Task: estimate the r²SCAN result for orthorhombic B4TiW3 (space group Pmm2, orthorhombic).
Answer: resistivity ρ at 300 K 17 uOhm cm

Experimentally, MgSiO3 (enstatite, Pbca) has a static permittivity of 8.23 (natural mineral).
Q: What does GGA-PBEsol give for MgSiO3 (space group R3c)?
A: The low-frequency dielectric constant is 13.

Task: estimate the GGA-PBEsol result for tetragonal AgCu2GaS4 (space group I-42m, tetragonal).
Answer: bulk modulus K 85 GPa

Q: What does HSE give for tetragonal HfIn6Sc4Ti (space group I4/mmm, tetragonal) (+0.75% biaxial strain in the (001) plane)?
A: The calculated VBM–CBM gap is 0.0 eV.

Task: estimate the r²SCAN result for rhombohedral Cs3F3O3Te (space group R3, rhombohedral).
Answer: min. optical phonon freq. at Γ (imag. as negative) 32.03 1/cm, average high-frequency dielectric constant 2.588, static refractive index n(0) averaged over directions 1.609 and linear birefringence (e-ray index minus o-ray index) -0.014

Task: estimate the PET-OMat-S (machine-learned potential) result for tetragonal Cs2H2Pd (space group I4/mmm, tetragonal).
Answer: E_f -0.3 eV per atom

Task: estimate the LDA result for orthorhombic NbW2 (space group Cmmm, orthorhombic).
Answer: calculated VBM–CBM gap 0.0 eV

Task: estimate the HSE06+D3(BJ) result for tetragonal AgH4NS4W (space group I-4, tetragonal) (remark: without LO-TO splitting).
Answer: highest optical phonon frequency at Γ 3409 1/cm

Task: estimate the rev-vdW-DF2 result for tetragonal AlInZr2 (space group I-4m2, tetragonal).
Answer: mean atomic volume 21 Å3/atom

Q: What does GGA-PBEsol give for Ca3NbVO8 (space group Cm)?
A: The hole eff. mass (directional harmonic avg.) is 2.425 m₀ and the highest Γ-point phonon frequency of the simulation cell is 900.9 1/cm.

Experimentally, unstrained Al2O11Si4 (P-1) has a volume of 13.02 Å³/atom (diffraction).
Task: estimate the r2SCAN+D3(BJ) result for dehydroxylated pyrophyllite (Al2O11Si4) (-1.5% uniaxial strain along [010]).
Answer: mean atomic volume 13 Å3/atom

Q: What does HSE give for tetragonal H4Rb2Zn (space group I4/mmm, tetragonal) (remark: without LO-TO splitting)?
A: The highest optical phonon frequency at Γ is 1082 1/cm.

Task: estimate the PET-MAD-S 1.6 (machine-learned potential) result for tetragonal As2B4InP3 (space group I-4m2, tetragonal).
Answer: E_f -0.2 eV per atom

Q: What does TASK give for Na2CuTaS4 (space group I-42m)?
A: The hole eff. mass (directional harmonic avg.) is 2.034 m₀.

Task: estimate the HSE result for tetragonal GaGeV4 (space group P4/mmm, tetragonal).
Answer: bulk modulus K 190 GPa

Q: What does HSE give for MgScAu2 (space group Fm-3m) (remark: doubtful: it includes the strain energy of another functional's geometry)?
A: The E_f is -0.8 eV per atom.